Calculated properties

[r2SCAN+rVV10] ScTi3Sb4 (C2/m): volume per atom = 22.7 A^3/atom
[r2SCAN+rVV10] Pd2Au2MoTe5 (P-1): volume per atom = 23.6 A^3/atom
[r2SCAN+U] Ni3Sb2O8 (Cm): volume per atom = 12.6 A^3/atom
[r2SCAN+rVV10] K4NaBi11Fe12O38 (I-4m2): volume per atom = 14.4 A^3/atom
[r2SCAN+rVV10] Hg2ZnS3 (P2_12_12_1): volume per atom = 23.1 A^3/atom
[r²SCAN] SrIn2WTe6 (P-3m1): volume per atom = 32.9 A^3/atom
[r²SCAN] Er2Al3N5 (Cmc2_1): volume per atom = 12.7 A^3/atom
[r2SCAN+U] RuV2O5 (P1): volume per atom = 10.4 A^3/atom
[r²SCAN] TiMnH (Pmma): volume per atom = 10.6 A^3/atom
[r2SCAN+rVV10] LaBi3O6 (C2/c): volume per atom = 18.0 A^3/atom
[r²SCAN] TaGa2Ge2 (Pnma): volume per atom = 18.1 A^3/atom
[r²SCAN] Ga6AlAs7 (R3): volume per atom = 22.8 A^3/atom
[r²SCAN] CdGa2O2 (P-3m1): volume per atom = 15.6 A^3/atom
[r2SCAN+rVV10] InSn2Bi (Pmmn): volume per atom = 36.5 A^3/atom
[r2SCAN+rVV10] Na4AlNH4 (P3m1): volume per atom = 12.3 A^3/atom
[r²SCAN] Mg2TaO4 (Imm2): volume per atom = 11.3 A^3/atom
[r²SCAN] Mg3Ru2In5 (P2_1): volume per atom = 19.6 A^3/atom
[r2SCAN+rVV10] Fe3Ni3Sb4 (C2/m): volume per atom = 16.0 A^3/atom
[r²SCAN] SrGeIrO6 (P312): volume per atom = 13.4 A^3/atom
[GGA-PBEsol] Mo4Fe4GeSi3 (Pmn2_1): volume per atom = 12.5 A^3/atom
[r²SCAN] perovskite MnVO3 (Pnma): volume per atom = 9.8 A^3/atom
[r2SCAN+rVV10] AlZrMoS5 (R3m): volume per atom = 19.7 A^3/atom
[r²SCAN] Co2Sn2Ge (Pmma): volume per atom = 18.3 A^3/atom
[r²SCAN] CsLiMgCl4 (P6_3): volume per atom = 32.5 A^3/atom
[r²SCAN] VCr2C2 (Cmcm): volume per atom = 9.6 A^3/atom; vs lab value: volume 9.27 Å³/atom (diffraction)
[r2SCAN+U] CaFeScO4 (P2_1/m): volume per atom = 11.2 A^3/atom
[r²SCAN] FeCoAl2 (Imma): volume per atom = 12.1 A^3/atom
[r²SCAN] AuInGa2O6 (Cmmm): volume per atom = 11.2 A^3/atom
[r²SCAN] BaIn2RuO6 (Pnma): volume per atom = 13.7 A^3/atom
[HSE] Cs2AgMnCl6 (I4/mmm): volume per atom = 29.3 A^3/atom
[r²SCAN] Ti7B3 (P6_3mc): volume per atom = 13.4 A^3/atom
[r2SCANh] Cs2KCr3H12 (Pmna): volume per atom = 13.9 A^3/atom